DFT results

| Crystal | Symmetry | Case | measured | Functional | Remark | Result |
|---|---|---|---|---|---|---|
| Mg2Hg5STe6 | R3m | - | - | HSE06 | - | calculated bandgap energy 0.00 eV |
| MgAgZn | P-6m2, No. 187 | - | - | PBEsol | - | c13 33.94 GPa; c33 108.4 GPa; c44 24.88 GPa; Poisson's ratio (Hill) 0.300; longitudinal wave velocity of the polycrystalline aggregate 4.354 km s⁻¹; transverse elastic wave velocity in the polycrystal 2.329 km s⁻¹ |
| NbCu | P4/mmm, No. 123 | - | - | r2SCAN | - | bulk resistivity × MFP, basal plane 4.749 10⁻¹⁶ Ω m²; out-of-plane (c-axis) ρλ product 11.55 10⁻¹⁶ Ω m² |
| Ga4PSb3 | P3m1 | - | - | r2SCAN+SOC | - | density of electronic states g(E) within roughly 0.2 eV on either side of the Fermi level 0.028 states/eV per atom |
| MgSc2Pd3 | P4/mmm | +3.6% uniaxial strain along [110], other dimensions held | - | HSE06 | - | calculated bandgap energy 0.00 eV |
| MgInAlSe3S | P1, No. 1 | - | - | r2SCAN | - | formation energy -1.09 eV/atom |
| CaMgO2 | Pmmn | +0.8% biaxial strain in the (001) plane | - | AM05 | - | strain energy 1.317 meV/atom; avg. in-plane stress (+ = tension) 2.163 GPa |
| ordered Zn0.2Cd0.8Se0.2Te0.8 | Imm2, No. 44 | - | - | r2SCAN | without LO-TO splitting | maximum zone-center phonon frequency (no LO-TO splitting) 183 cm⁻¹ |
| KIF | I4/mmm, No. 139 | - | - | HSE06 | - | lowest ω_opt(Γ) (< 0 if imaginary) 49.22 cm⁻¹ |
| Mn3BiI3 | Pm, No. 6 | - | - | HSE12s | not the ground state; doubtful: it relaxed to a cell whose proportions differ from the given one's by over 8% | magnetic moment per atom 2.14 Bohr magnetons per atom |
| Ca3Hf2PbO9 | P-3m1, No. 164 | - | - | PBEsol | - | average electron effective mass 0.44 m_e |
| V2Co3 | I4/mmm, No. 139 | at p = 16 GPa | - | PBEsol | - | density of electronic states g(E) within roughly 0.2 eV on either side of the Fermi level 0.955 states/eV per atom; DOS spin polarization near E_F -18.99 %; highest spin moment of any atom 1.049 μ_B |
| CoNi3 | R-3m | +1.6% biaxial strain in the (0001) plane | unstrained CoNi3 (alloy, Fm-3m): ordered moment = 1.9 μB (for Co, neutron diffuse scattering) | r2SCAN+rVV10 | - | density of electronic states g(E) within roughly 0.2 eV on either side of the Fermi level 1.114 states/eV per atom; mean magnitude of the group velocity on the Fermi surface 3.301 10⁵ m/s; DOS spin polarization near E_F -74.86 %; highest spin moment of any atom 1.954 μ_B; strain energy 8.522 meV/atom; avg. in-plane stress (+ = tension) 7.473 GPa |
| WNb2Rh3 | P4/mmm, No. 123 | - | - | r2SCAN | without LO-TO splitting | maximum zone-center phonon frequency (no LO-TO splitting) 220 cm⁻¹ |
| Cd2Al2S2Se3 | P-3m1, No. 164 | using the Mg2Al2S2Se3 cell parameters | - | HSEsol | - | calculated minimum direct energy gap 1.714 eV |
| Co2AuIn | P4/mmm, No. 123 | - | - | PBEsol | - | formation energy 0.17 eV/atom |
| ZrPdPt7 | Fmm2 | - | - | EAM (force field) | - | isotropic shear modulus μ (Hill approximation) 32.00 GPa; Young's modulus (Voigt–Reuss–Hill average) 91.32 GPa; maximum phonon frequency at Γ (simulation cell) 201.1 cm⁻¹; excess enthalpy over a mechanical mixture of I4/mmm ZrPt8 and I4/mmm ZrPd8 -3.213 meV/atom; Poisson's ratio (Hill) 0.427; longitudinal wave velocity of the polycrystalline aggregate 3.718 km s⁻¹ |
| Lu6In3PN2 | C2/m, No. 12 | - | - | PBEsol | - | cell volume per atom 20.3 Å^3/atom |
| NbW3 | P4/mmm, No. 123 | - | - | LDA | - | c13 193.7 GPa; c33 509.9 GPa; c44 118.3 GPa; Poisson's ratio (Hill) 0.306; longitudinal wave velocity of the polycrystalline aggregate 5.290 km s⁻¹; transverse elastic wave velocity in the polycrystal 2.796 km s⁻¹ |
| BaMgCu2P2 | P-3m1, No. 164 | (11-20) in-plane biaxial strain of +0.5% | - | r2SCAN | - | ε_zz (z normal to the (11-20) plane) -0.261 % |
| PbTiO3 | P21/m | +1.5% biaxial strain in the (100) plane | - | r2SCAN-L | - | calculated bandgap energy 3.15 eV |
| Ta5Pb | Cmmm | - | - | HSE06 | - | bulk modulus B_0 192 GPa |
| SbGa3Se4Te2 | Cm, No. 8 | - | - | LDA | doubtful | direction-averaged hole mass m_h (harmonic mean) 0.522 m_e |
| Sc2ZnAl | Fm-3m, No. 225 | - | - | LAK | - | density of electronic states g(E) within roughly 0.2 eV on either side of the Fermi level 0.546 states/eV per atom; mean magnitude of the group velocity on the Fermi surface 4.081 10⁵ m/s |